DFT results

When BaPdP2O7 [C2/m, monoclinic] is calculated with r²SCAN+rVV10, the magnetic moment per atom is 0.00 Bohr magnetons per atom.
When the (310) CaCu2Al surface [Pna21, orthorhombic] is calculated with PBEsol, the work function φ is 3.62 eV.
When Ir2Si3 [P63/mmc] is calculated with r²SCAN, the shear elastic modulus is 62 GPa and the modulus of elasticity in tension is 169 GPa.
We ran r²SCAN+U on GdCuO2 [R-3m, rhombohedral] (temperature: 300, grain: 50) and found that its four-phonon contribution to the total scattering rate of heat-carrying phonons at 300 K (BTE, r2SCAN+U) is 10.9 %, its phonon mean free path at 50% cumulative lattice thermal conductivity at 300 K (BTE, r2SCAN+U) is 177.4 nm and its proportion of r2SCAN+U κ_lat remaining with grain-boundary scattering in 50 nm grains at 300 K is 33 %.
We ran r²SCAN on CrRu5B12 [P-62m, hexagonal] and found that its mean atomic volume is 8.7 Å3/atom.
When rock-salt ZrAs (spin-orbit: if heavy) is calculated with isotropic Eliashberg theory in r²SCAN, the Tc (isotropic Migdal–Eliashberg) is 7.1 K.
When PbV2O6 [C2/m, monoclinic] (gap: HSE06, wavelength: 193, period: 100, width: 30, height: 150) is calculated with r²SCAN with the gap of HSE06, with independent particles, the film RI at 193 nm is 2.43 and the 193 nm k value of the film is 1.18.
We ran r²SCAN on the (20-1) surface of GaCr5Se8 [C2/m] and found that its E_vac − E_VBM is 5.04 eV.
We ran r²SCAN+U on Pb3Mn2V2SiO12 [I41/acd] and found that its E_form is -2.19 eV per atom.
We ran r²SCAN on Ac2Ti2O7 [Cmc21, orthorhombic] and found that its magnetic moment per atom is 0.00 Bohr magnetons per atom.
When MgGa2N2 [R-3m, rhombohedral] is calculated with HSE06 with spin-orbit coupling where it matters, at 300 K, the hole density-of-states effective mass (HSE06) is 2.41 m0.
We ran r²SCAN on HfNb2ON4 [Cmc21, orthorhombic] and found that its theoretical density is 6.86 g/cm3, its E_compound − E_competing phases is 22 meV atom⁻¹ and its cohesive energy is 6.85 eV per atom.
When LiSrCuSiS4 [P1, triclinic] is calculated with r²SCAN, the mean atomic volume is 20.9 Å3/atom.
We ran HSE06 on CsSr2I5 [Cmcm, orthorhombic] and found that its calculated minimum direct band gap is 5.01 eV, its calculated band gap including spin-orbit coupling is 4.68 eV, its theoretical density is 3.85 g/cm3 and its E_compound − E_competing phases is 5 meV atom⁻¹.
We ran TASK on Lu2BeO4 [Pnma, orthorhombic] and found that its calculated Eg^dir − Eg (TASK) is 0.00 eV.
We ran Boltzmann equation in r²SCAN on Ti2SnO6 [P-31m] and found that its fractional contribution of intermode tunnelling to κph at T = 300 K from the phonon Boltzmann equation in r2SCAN is 7.66 %, its anisotropy factor κ_lat(max)/κ_lat(min) at T = 300 K from the BTE with the r2SCAN meta-GGA is 1.04, its minimum over directions of the lattice thermal conductivity κl at 300 K from r2SCAN Boltzmann transport is 7.93 W/m-K, its mean fractional phonon linewidth ⟨Γ/ω⟩ at T = 300 K from r²SCAN is 5.5 % and its avg. lattice thermal conductivity (LTC) at 300 K with the r2SCAN meta-GGA is 8.17 W/m-K.
When KBaInMoO6 [F-43m, cubic] is calculated with a learned potential, on a structure that the potential relaxed and DFT didn't, the volume after relaxation with a machine-learning interatomic potential instead of DFT is 13.34 Å3/atom, the MLIP formation energy (MLIP-relaxed structure, no DFT relaxation) is -2.349 eV per atom and the MLIP energy above competing phases (MLIP-relaxed structure, no DFT relaxation) is 47 meV atom⁻¹.
We ran r²SCAN on the (100) surface of Hf2O(PO4)2 [Cmce] and found that its γ_surf is 0.64 J/m^2.
When CaBi2 [Cmcm, orthorhombic] is calculated with r²SCAN+rVV10, the magnetic moment per atom is 0.00 Bohr magnetons per atom.
We ran r²SCAN+D4 on Y3C4I2 [C2/m, monoclinic] and found that its E_form is -0.80 eV per atom.
When Cu2AuTaTe4 [P-42m, tetragonal] is calculated with r²SCAN+rVV10, the shear elastic modulus is 22 GPa and the modulus of elasticity in tension is 56 GPa.
When VF2 [P-3m1, trigonal] is calculated with r²SCAN+U+rVV10, the theoretical density is 4.04 g/cm3 and the E_compound − E_competing phases is 104 meV atom⁻¹. Experiment gives VF2 (P42/mnm) a density of 3.96 g/cm³ (293 K).
We ran r²SCAN on TaFeRuIn [F-43m, cubic] and found that its magnetic moment per atom is 0.00 Bohr magnetons per atom.
We ran r²SCAN on TbCoIn5 [P4/mmm, tetragonal] (remark: 4f moments left out) and found that its magnetic moment per atom is 0.00 Bohr magnetons per atom.
When ordered CdSe0.5S0.5 [Pna21, orthorhombic] is calculated with r²SCAN, the mean atomic volume is 27.1 Å3/atom.
When Y2Sc3Se5 [R-3m] is calculated with r²SCAN, the theoretical density is 5.40 g/cm3, the E_compound − E_competing phases is 30 meV atom⁻¹, the cohesive energy is 5.17 eV per atom and the density of states at the Fermi level is 0.59 per eV per atom.
We ran PBEsol on LiIr [P-6m2, hexagonal] and found that its mean atomic volume is 13.1 Å3/atom. Experimentally, it has a volume of 13.36 Å³/atom (diffraction).
We ran HSE06 on HgB2Se2 [R-3m, rhombohedral] and found that its HSE06 minimum same-k energy spacing from the lowest conduction band to the next near the conduction band minimum (up to 5 eV) is 1.39 eV.
When the (001) surface of Pd4Zn2As [P4/mmm] is calculated with r²SCAN, the work function φ is 5.09 eV.
We ran r²SCAN+U on NbVO5 [P4/n, tetragonal] and found that its shear elastic modulus is 47 GPa and its modulus of elasticity in tension is 102 GPa.
We ran r²SCAN+rVV10 on alpha-SrCN2 [Pnma] and found that its mean refractive index change per unit pressure is 7.69 10⁻³ per GPa, its largest stress-optical coefficient is 50.2 per TPa, its highest AO figure of merit for longitudinal acoustic waves is 9.40 10⁻¹⁵ s³/kg and its maximum Brillouin figure of merit n⁷p²/(ρv) is 378.4 10⁻⁹ m² s/kg.
We ran r²SCAN+rVV10 on Hg2W3MoSe6S2 [P-3m1, trigonal] and found that its E_form is -0.60 eV per atom.